DFT results

- Mn$_2$CoGa intermetallic (P4mm, tetragonal), fixed Mn$_2$CoAl cell: DFT-HSE06 (remark: doubtful: it relaxed to a cell whose proportions differ from the given one's by over 8%) net spin moment 2.52 μ_B/atom [lab value: Mn2CoGa (F-43m): net moment 0.512 μB/atom (at 2 K, by magnetometry, on a single crystal)]
- barium ruthenium copper nitride Ba$_2$RuCuN (P4/mmm, tetragonal): DFT (LDA) (remark: doubtful: it includes the strain energy of another functional's geometry) enthalpy of formation -0.26 eV/atom
- Cd$_3$Mg$_2$S$_4$Se (Cm, monoclinic): SCAN+rVV10 directionally averaged hole effective mass (harmonic mean) 0.508 m_0
- scandium indium nitride Sc$_2$InN$_3$ (P$\bar{3}$m1, trigonal), under an applied pressure of 8 GPa: DFT-PBEsol frequency of the lowest Γ-point optical mode (negative values denote imaginary frequencies) 132.2 cm-1, lattice thermal conductivity (κ$_{xx}$ + κ$_{yy}$ + κ$_{zz}$)/3 at 300 K 17.78 W/(m K), κ$_L$ (⊥ c, 300 K) 19.98 W/(m K), c-axis phonon thermal conductivity κ$_{ph}$ at T = 300 K 13.38 W/(m K), average lattice thermal conductivity of the isotopically pure crystal at 300 K 17.80 W/(m K)
- MgTe (Fm-3m), +0.5% biaxial strain in the (001) plane: DFT-PBEsol strain energy E$_s$ 0.321 meV/atom, mean biaxial stress (tension positive) 0.542 GPa
- yttrium scandium indium nitride YScIn$_2$N$_4$ (I$\bar{4}$m2, tetragonal), biaxial ε$_∥$ = +3%, (001) plane: B1WC calculated band gap 2.18 eV
- Sr3CaAu4As4 (C2/m): DFT-PBEsol Hill-averaged shear modulus G$_H$ 34.54 GPa, E$_{VRH}$ 88.00 GPa, highest Γ-point phonon frequency of the simulation cell 204.5 cm-1, Poisson's ratio ν$_H$ in the Hill approximation 0.274, polycrystalline longitudinal sound velocity 3.680 km s⁻¹, isotropic aggregate V$_S$ 2.053 km s⁻¹
- calcium platinum gallium nitride Ca$_2$PtGaN (P4/mmm, tetragonal): r²SCAN+SOC cell volume per atom 19.2 Å3/atom
- calcium magnesium selenide CaMgSe$_2$ (Cmcm, orthorhombic): DFT (LDA) orientationally averaged electronic relative permittivity ε$_r$,∞ 5.877, zero-frequency electronic refractive index (directional average) 2.424
- cubic AlAs, -1.5% [110] uniaxial strain: DFT-HSE06 calculated band gap 1.96 eV [lab value: unstrained AlAs (F-43m): band gap 2.17 eV (300 K)]
- Rb$_4$SSe (P4/mmm, tetragonal): DFT-r2SCAN lattice constant a 5.589 Å, c 7.920 Å, ρ 3.040 g/cm^3, avg. NN distance r$_{NN}$ 3.404 Å, shortest Rb–neighbor distance in the first coordination shell 3.393 Å, maximum first-shell Rb–neighbour separation r$_{max}$ 4.071 Å
- CdSbSe$_3$ (R$\bar{3}$, rhombohedral): HSE06+D3(BJ) frequency of the lowest Γ-point optical mode (negative values denote imaginary frequencies) 25.03 cm-1
- Al$_5$PSb$_4$ (R3m, rhombohedral), under an applied pressure of 1.5 GPa: HSE03 calculated direct band gap 0.807 eV
- FLaTe (P4/nmm, tetragonal): DFT-PBEsol directionally averaged hole effective mass (harmonic mean) 0.379 m_0, Hill-averaged shear modulus G$_H$ 38.20 GPa, E$_{VRH}$ 98.12 GPa, elastic stiffness coefficient c$_{11}$ 118.5 GPa, elastic stiffness coefficient c$_{12}$ 56.57 GPa
- calcium tin chloride CaSnCl$_4$ (C2/m, monoclinic): DFT-r2SCAN (remark: doubtful: it includes the strain energy of another functional's geometry) enthalpy of formation -1.87 eV/atom
- LiSr2AsO (P4/mmm): DFT-PBEsol enthalpy of formation -1.70 eV/atom